DFT results

formula  space group  system  experiment  method  remark  result
LaSc3O6  R3  neutral Sc vacancy (site 1 of 3), 40-atom cell  -  HISS  -  calculated widest band gap in the vicinity of the Fermi level 3.529 eV; calculated energy gap between occupied and unoccupied states 2.852 eV; net magnetic moment of the simulation cell (spin only) 3 μ_B; maximum site-projected spin moment 0.722 μ_B
As1 Bi2 S2  C2/m, monoclinic  Sb-on-Bi substitution (3-fold site), 12.5% Sb doping  -  DD-r2SCANH  -  calculated widest band gap in the vicinity of the Fermi level 0.771 eV; calculated energy gap between occupied and unoccupied states 0.771 eV
Cd2 Mg1 Te4 Zn1  Pmm2, orthorhombic  neutral Mg vacancy defect, supercell size: 32 atoms  -  HSE  -  calculated widest band gap in the vicinity of the Fermi level 1.630 eV; net magnetic moment of the simulation cell (spin only) 2 μ_B; maximum site-projected spin moment 0.223 μ_B
Ba2 La1 O6 Ta1  R-3, rhombohedral  -  -  HSE  -  calculated widest band gap in the vicinity of the Fermi level 5.188 eV; calculated energy gap between occupied and unoccupied states 5.188 eV
Au1 Cu1 F5  C2/c, monoclinic  Cl-on-F substitution (next to 1 Au), 1/20 substitution  -  GW (G₀W₀@r2SCAN)  -  calculated widest band gap in the vicinity of the Fermi level 3.711 eV; calculated energy gap between occupied and unoccupied states 3.711 eV
Zn2SiO4-II  -  -  Zn2SiO4 (willemite, R-3): band gap 5.4 eV  LDA+U  -  calculated widest band gap in the vicinity of the Fermi level 3.170 eV; calculated energy gap between occupied and unoccupied states 3.170 eV
Hg1 Mg2 Se5 Zn2  Cm, monoclinic  neutral O interstitial, supercell size: 30 atoms  -  HSE  -  calculated widest band gap in the vicinity of the Fermi level 1.553 eV; calculated energy gap between occupied and unoccupied states 1.553 eV
As2 Se5  Fdd2, orthorhombic  Sb-on-Se substitution (next to 1 As and 1 Se), 1/20 substitution  -  HSE  doubtful  calculated widest band gap in the vicinity of the Fermi level 1.057 eV; net magnetic moment of the simulation cell (spin only) 1 μ_B; maximum site-projected spin moment 0.501 μ_B
Sb5 Sc1 Se3 Te6  P1, triclinic  neutral Sc-on-Sb antisite (site 2 of 5), supercell size: 30 atoms  -  HISS+SOC  -  calculated widest band gap in the vicinity of the Fermi level 0.959 eV; calculated energy gap between occupied and unoccupied states 0.959 eV
Au1 Cl1  I41/amd, tetragonal  Pb-on-Au substitution, 1/16 substitution  -  HSE  -  calculated widest band gap in the vicinity of the Fermi level 1.693 eV; calculated energy gap between occupied and unoccupied states 0.116 eV; net magnetic moment of the simulation cell (spin only) 0.999 μ_B; maximum site-projected spin moment 0.255 μ_B
Ba1 Li2 S1 Se3 Si1  Cm, monoclinic  -  -  AM05  -  calculated widest band gap in the vicinity of the Fermi level 2.111 eV; calculated energy gap between occupied and unoccupied states 2.111 eV
Al1 As2 In2 Sb1  Cm, monoclinic  Si-on-As substitution (next to 1 Al and 3 In), 1/12 substitution  -  HSE  -  calculated widest band gap in the vicinity of the Fermi level 0.611 eV; calculated energy gap between occupied and unoccupied states 0.000 eV
SeO2  P212121  In substituting for Se, 1 in 8  -  HSE06+D3  -  calculated widest band gap in the vicinity of the Fermi level 2.478 eV; calculated energy gap between occupied and unoccupied states 1.461 eV; net magnetic moment of the simulation cell (spin only) 1 μ_B; maximum site-projected spin moment 0.218 μ_B
S1 Se1 Sn1  R3m, rhombohedral  Te-on-Se substitution (site 2 of 2), 1/8 substitution  S1 Se1 Sn1 (alloy, P-3m1): band gap 1.59 eV (nanostructure, diffuse reflectance)  HSE  -  calculated widest band gap in the vicinity of the Fermi level 0.820 eV; calculated energy gap between occupied and unoccupied states 0.820 eV
chalcopyrite ZnGeAs2  -  -  band gap 1.15 eV (chalcopyrite, 300 K)  HSE  -  calculated widest band gap in the vicinity of the Fermi level 1.057 eV; calculated energy gap between occupied and unoccupied states 1.057 eV
Ba2 La1 Nb1 O6  C2/m, monoclinic  -  -  HSE  -  calculated widest band gap in the vicinity of the Fermi level 4.614 eV; calculated energy gap between occupied and unoccupied states 4.614 eV
ordered Mg0.5Zn0.5S  Pna21, orthorhombic  neutral S vacancy defect (site 2 of 2), supercell size: 32 atoms  -  r2SCAN+D3(BJ)  -  calculated widest band gap in the vicinity of the Fermi level 2.932 eV; calculated energy gap between occupied and unoccupied states 2.932 eV
Ag2 O3  Fdd2, orthorhombic  In-on-Ag substitution, 25% In doping  -  HSE  -  calculated widest band gap in the vicinity of the Fermi level 1.735 eV; calculated energy gap between occupied and unoccupied states 1.735 eV
Cd2 Hg1 Mg1 S4  Pm, monoclinic  -  -  r²SCAN  -  calculated widest band gap in the vicinity of the Fermi level 1.507 eV; calculated energy gap between occupied and unoccupied states 1.507 eV
Bi2 Sb2 Se3 Te3  -  free-standing 2D crystal  -  HISS  -  calculated widest band gap in the vicinity of the Fermi level 0.999 eV; calculated energy gap between occupied and unoccupied states 0.999 eV
scheelite-type YVO4  -  Pt-on-vanadium substitution, 1/4 substitution  undoped YVO4 (zircon, I41/amd): band gap 3.8 eV (single crystal, optical absorption and reflectance)  HSE  doubtful  calculated widest band gap in the vicinity of the Fermi level 1.344 eV
Al2 Ga1 N3  I-4m2, tetragonal  neutral Ga-on-N antisite (next to 2 Al and 2 Ga), supercell size: 54 atoms  Al2 Ga1 N3 (alloy, P63mc): band gap 4.87 eV (film, optical transmittance and reflectance)  GGA-PBEsol  -  calculated widest band gap in the vicinity of the Fermi level 1.485 eV; calculated energy gap between occupied and unoccupied states 0.000 eV
zircon-type LuVO4  -  Y-on-Lu substitution, 1/6 substitution  undoped LuVO4 (I41/amd): band gap 3.76 eV (optical absorption)  r²SCAN  -  calculated widest band gap in the vicinity of the Fermi level 3.325 eV; calculated energy gap between occupied and unoccupied states 3.325 eV
chalcopyrite MgSiAs2  I-42d  Au substituting for Si, 1 in 8  undoped MgSiAs2 (I-42d): band gap 1.83 eV  HSE  -  calculated widest band gap in the vicinity of the Fermi level 1.354 eV; calculated energy gap between occupied and unoccupied states 0.000 eV